Calculated properties

## In2GeHfO7 [Cm]
PBE results
remark: doubtful
hole effective mass mh* harmonically averaged over directions: 2.323 m_e

## MoSnS₄ [Cmmm], on the lattice of VSnS4
PBEsol results
mean nearest-neighbour (NN) spacing: 2.388 Å
⟨d⟩ from the Mo site to its 6 NNs: 2.373 Å

## Sr₂ZrO₄ [I4/mmm], on the lattice of Sr2VO4
HSE06 results
theoretical band gap: 5.34 eV

## NbMoSe₃Te [P3m1], -1% biaxial strain in the (0001) plane
optB88-vdW results
mean atomic volume: 23.0 Å^3/atom

## InGaAl₂O₆ [R3], +1.6% biaxial strain in the (0001) plane
HSE06@PBE results
theoretical band gap: 4.24 eV

## CdPbO₂ [P4mm]
rev-vdW-DF2 results
hole effective mass mh* harmonically averaged over directions: 1.071 m_e

## LuScTa2O8 [C2], -3% biaxial strain in the (001) plane
PBE results
theoretical minimum direct energy gap: 3.852 eV

## InBN2 [P3m1]
PET-OMAD-S (machine-learned potential) results
heat of formation: 0.05 eV/atom

## α-germanium telluride
PET-OMat-S (machine-learned potential) results
Hill shear modulus: 19.47 GPa
VRH Young's modulus: 47.84 GPa
second-order elastic constant C11: 71.55 GPa
second-order elastic constant C12: 20.02 GPa
second-order elastic constant C13: 18.90 GPa
second-order elastic constant C33: 29.77 GPa
lab value: shear modulus 20 GPa (resonant ultrasound spectroscopy at room temperature), Young's modulus 50.9 GPa (resonant ultrasound spectroscopy at room temperature)

## Rb₃NbSe₄ [I-42m]
PBE results
theoretical minimum direct energy gap: 2.044 eV

## Ba₂GaTaO₆ [P4/mmm]
WC results
me*: 0.42 m_e

## Cu₆Al₅ [C2/c], +3% biaxial strain in the (001) plane
r2SCAN results
DOS within ~0.4 eV of EF: 0.318 states/eV per atom

## aluminum oxide [Pnnm]
PBE results
maximum distance from O to its first-shell neighbors: 1.817 Å

## W₄S₃Te₅ [Pm], -1% uniaxial strain along [010]
rev-vdW-DF2 results
mean atomic volume: 23.9 Å^3/atom

## Mo2ZrSe6, sheet, on the lattice of Hf2ZrSe6
PBEsol results
DOS at EF: 0.390 states/eV per atom

## Cd₂ZnS₃ [I-4m2], +3% uniaxial strain along [100]
MACE-MPA-0 (machine-learned potential) results
mean atomic volume: 24.3 Å^3/atom